First-principles data

Calculations on monoclinic MoTaWZr in Pm, No. 6 with EAM (force field) yield an atomic volume of 18 Å³/atom.
With BEEF-vdW, we obtain for monoclinic ordered Y$_2$Hf$_{0.5}$Zr$_{0.5}$Zn$_3$ in C2/m, No. 12 an atomic volume of 21 Å³/atom.
Calculations on Ta3Cr in Pm-3n with rMS-RPBEl yield an atomic volume of 17 Å³/atom.
With optB88-vdW, we obtain for tetragonal Ag$_2$AlLaMg in I$\bar{4}$m2, No. 119 an atomic volume of 23 Å³/atom.
Calculations on cubic perovskite AgF$_3$Zn with PBEsol yield an atomic volume of 13 Å³/atom. When AgF3Zn (Pm-3m) is measured, the volume is 11.77 Å³/atom (diffraction).
With SOGGA, we obtain for WMoRu2 in P4/mmm an atomic volume of 14 Å³/atom.
With HISS, we obtain for rhombohedral HgS$_4$Te$_2$Zn$_5$ in R3, No. 146 an atomic volume of 23 Å³/atom.
With r2SCAN, we obtain for tetragonal ordered Hf$_{0.5}$Zr$_{0.5}$RuAs in P$\bar{4}$m2, No. 115 an atomic volume of 19 Å³/atom.
Calculations on orthorhombic CuTi in Cmmm, No. 65 with SOGGA yield an atomic volume of 14 Å³/atom. Experiment gives CuTi (P4/mmm) a volume of 14.08 Å³/atom (diffraction).
With vdW-DF, we obtain for YHBrI in P63mc an atomic volume of 26 Å³/atom.
Calculations on CaICl in C2/m with HSE06+D3(BJ) yield an atomic volume of 33 Å³/atom.
Calculations on triclinic ordered Mg$_{0.75}$Zn$_{0.25}$SiAs$_2$ in P1, No. 1 with PBEsol yield an atomic volume of 23 Å³/atom.
With HSE06, we obtain for cubic ordered Ba$_{0.25}$Sr$_{0.75}$O in Pm$\bar{3}$m, No. 221 an atomic volume of 18 Å³/atom.
Calculations on orthorhombic AlGa$_2$Y$_6$Zn$_3$ in Immm, No. 71 (+2.4% uniaxial strain parallel to [001]) with r2SCAN+D3(BJ)-ATM yield an atomic volume of 23 Å³/atom.
With PET-OMAD-S (machine-learned potential), we obtain for NaLiBe2Sb2 in P-3m1 (+1.2% uniaxial strain along [11-20]) an atomic volume of 19 Å³/atom.
With PBEsol, we obtain for tetragonal HfN$_3$NbTi in I4mm, No. 107 (at a pressure of 1.5 GPa) an atomic volume of 10 Å³/atom.
Calculations on tetragonal ordered SrS$_{0.2}$Se$_{0.8}$ in I4/mmm, No. 139 (at a pressure of 1 GPa) with MACE-MPA-0 (machine-learned potential) yield an atomic volume of 30 Å³/atom.
With vdW-DF3-opt1, we obtain for Re4S4Te3Se in R3m an atomic volume of 21 Å³/atom.
With LAK, we obtain for rhombohedral I$_6$K$_3$Y in R$\bar{3}$, No. 148 an atomic volume of 48 Å³/atom.
Calculations on tetragonal AsF$_5$Na$_2$ in I4mm, No. 107 with LDA yield an atomic volume of 12 Å³/atom.
With PBEsol, we obtain for monoclinic AlAs$_3$GaIn in Cc, No. 9 an atomic volume of 24 Å³/atom.
With rMS-RPBEl, we obtain for In₂AlGaNSb₃ in Pmm2 an atomic volume of 27 Å³/atom.
Calculations on tetragonal MgSi$_2$SrZn in I$\bar{4}$m2, No. 119 with SevenNet-l3i5 (machine-learned potential) yield an atomic volume of 21 Å³/atom.
Calculations on LuInV2O8 in I-4m2 with PBEsol yield an atomic volume of 12 Å³/atom.